NiCo3Fe4 in Cmmm (+0.75% [010] uniaxial strain) was studied in MEAM (force field), where its volume equals 11.6 Å³/atom.
defect pyrochlore TaAgO3 (+1.2% (110) biaxial strain) was studied in DFT-PBE, where its energy relative to the unstrained cell equals 2.984 meV/atom and its mean in-plane stress, positive in tension equals 2.718 GPa.
Within DFT (LDA), Zn6Te5Se in P31m is found to have a mean electron effective mass of 0.09 m_e.
ordered Ta0.5Nb0.5P in Cc was studied in DFT-PBEsol, where its energy relative to the Pc order equals -0.107 meV/atom.
V9Ge2Si in P-4m2 was studied in DFT-PBE, where its lattice constant a equals 4.746 Å and its lattice constant c equals 14.23 Å.
Experiment gives Ti (P63/mmc) a volume of 17.66 Å³/atom (diffraction). Ti in R-3m was studied in PW91, where its volume equals 17.4 Å³/atom.
A sheet of VTiSe2Te2 (biaxially strained in plane by -2%) was studied in DFT-PBE, where its calculated band gap equals 0.00 eV.
Experiment gives TaSSe (phase not stated) a band gap of 0 eV (a metal, no gap). TaSSe in P-6m2 was studied in DFT-PBE, where its calculated band gap equals 0.00 eV.
Within HSE06@PBE, HfPbLa2O6 in R-3 (pressure: 6 GPa) is found to have a calculated smallest direct gap of 3.504 eV.
Within PBE+D3(BJ), ordered NbS1.5Te0.5 in P3m1 is found to have a density of 5.615 g/cm³, a mean distance to the nearest neighbour of 2.517 Å, a lattice constant a of 3.378 Å, a lattice constant c of 12.26 Å and a mean distance from the Nb site to its 6 nearest neighbours of 2.550 Å.
Experimentally, MgGeO3 (Pbca) has an optical gap of 5.68 eV (polycrystal, 295 K, diffuse reflectance). Within GW (G₀W₀@PBE), MgGeO3 in P4mm is found to have a calculated smallest direct gap of 4.364 eV.
Within DFT-PBE, Mn3MoHf9P in P63/mmc is found to have a formation energy of -0.27 eV/atom.
Sn2Si3C4Ge in Cm was studied in SevenNet-l3i5 (machine-learned potential), where its formation energy equals 0.40 eV/atom.
Within DFT-PBEsol, ordered Zn0.5Cd0.5Se0.5Te0.5 in P3m1 (+2% (11-20) biaxial strain) is found to have a lattice constant a of 4.328 Å, a lattice constant c of 21.66 Å, a density of 5.559 g/cm³, a mean distance to the nearest neighbour of 2.589 Å, a shortest distance from Cd to its first shell of neighbours of 2.640 Å and a longest distance from Cd to its first shell of neighbours of 2.838 Å.
In the lab, ZnTa2O6 (Pbcn) shows a band gap of 4.36 eV. ZnTa2O6 in P42/mnm was studied in DFT-PBEsol, where its calculated smallest direct gap equals 2.856 eV.
As measured, CsI (Pm-3m) has a C44 of 6.29 GPa (CsCl type, single crystal, 298 K, adiabatic), a Poisson's ratio of 0.265 (isotropic value compiled from measured elastic data), a longitudinal speed of sound of 2.225 km/s (CsCl type, 286 K, Hill average from single-crystal constants, ultrasonic pulse), a transverse speed of sound of 1.276 km/s (CsCl type, 286 K, Hill average from single-crystal constants, ultrasonic pulse) and a Debye temperature of 125.6 K (from elastic constants, elastic constants at 4.2 K). CsCl-type CsI in Pm-3m was studied in DFT-r2SCAN, where its elastic constant C44 equals 6.62 GPa, its Poisson's ratio (Hill average) equals 0.246, its longitudinal speed of sound in a polycrystal equals 2.250 km/s, its transverse speed of sound in a polycrystal equals 1.306 km/s and its elastic Debye temperature equals 117.8 K.
Within optB86b-vdW, GaGe2InTe5 in P3m1 (at the lattice parameters of ScGe2InTe5) is found to have a density of states within about 0.2 eV of the Fermi level of 0.336 states/eV per atom.
Al2Hf4CN in P-3m1 was studied in WC, where its calculated band gap equals 0.00 eV.
Within rev-vdW-DF2, InGa3Te4 in P3m1 (-2% biaxial strain in the (0001) plane) (remark: doubtful: the gap is so narrow that the bands may be crossed or inverted) is found to have a calculated band gap of 0.08 eV.
ordered Ba0.5Ca0.5HfO3 in P4/mmm was studied in SevenNet-l3i5 (machine-learned potential), where its volume equals 14.3 Å³/atom.
Within DFT-PBE, Nb2CoGaS2 in Pm is found to have a formation energy of -0.63 eV/atom.
Within PET-OMAD-S (machine-learned potential), ordered PbZr0.5Ti0.5O3 in I4mm (-2% (001) biaxial strain) is found to have a volume of 13.3 Å³/atom.
AlInO3 in R32 (+2% (10-10) biaxial strain) was studied in HSE06@PBE, where its calculated smallest direct gap equals 4.317 eV.
VNbTaN3 in Pm (+1.2% (100) biaxial strain) was studied in DFT-PBE, where its volume equals 10.4 Å³/atom.
Within DFT-HSE06, Cu3VSe2S2 in Cmm2 (+2.4% biaxial strain in the (010) plane) is found to have a calculated band gap of 1.80 eV.
B2 TiCo in Pm-3m was studied in SevenNet-l3i5 (machine-learned potential), where its volume equals 13.2 Å³/atom.
Within DFT-PBE, ordered In0.5Ga0.5AlO3 in R3 is found to have a mean electron effective mass of 0.30 m_e.
Within DFT-r2SCAN, WSe3 in P4/ncc is found to have a mean electron effective mass of 0.72 m_e.
Experiment gives unstrained TiO2 (rutile, P42/mnm) a highest zone-centre phonon of 826 cm⁻¹ (single crystal, B2g mode). Within DFT-r2SCAN, rutile TiO2 in P42/mnm (-0.75% (001) biaxial strain) (remark: without LO-TO splitting) is found to have a highest zone-center phonon frequency of 825 cm-1.
In experiments on AgZr (P4/nmm), the volume is 19.85 Å³/atom (diffraction). AgZr in Pm-3m was studied in DFT-PBEsol, where its volume equals 19.5 Å³/atom.
FeB-type TiSi in Pnma (+3% strain along the [001] axis, no transverse cell relaxation) was studied in PET-OMat-S (machine-learned potential), where its lowest optical phonon at the zone centre (negative if imaginary) equals 154.2 cm⁻¹.
Co2Mo in Fd-3m was studied in PET-OMat-S (machine-learned potential), where its formation energy equals 0.03 eV/atom.